Simulation summary

According to DFT-PBEsol, Si substituting for Al (site 2 of 3) in Al₃InO₆ (No. 146) (site fraction 1/12) has a lattice constant a of 4.981 Å, a lattice constant c of 13.23 Å, a mean distance from the doped site to its 6 nearest neighbours of 1.842 Å and a change in volume per atom of 0.079 %.

At the DFT-PBEsol level, NbAs (niobium arsenide) (No. 109) shows a lattice constant a of 3.445 Å, a lattice constant c of 11.59 Å, a density of 8.105 g/cm³, a mean distance to the nearest neighbour of 2.605 Å and a shortest distance between two atoms of 2.605 Å. When it is measured, a = 3.449, c = 11.665 Å and the density is 7.93 g/cm³ (tetragonal).

At the DFT-PBEsol level, As substituting for O in a sheet of MgTiO3 (1 in 18) shows a lattice constant a of 5.165 Å, a height between the outermost atoms of 3.929 Å, a mean distance from the doped site to its 3 nearest neighbours of 2.725 Å and a change in area per atom of 0.811 %.

At the DFT-PBE level, Ag₂NaS₄Sb (No. 121) shows a lattice constant a of 6.231 Å and a lattice constant c of 10.72 Å.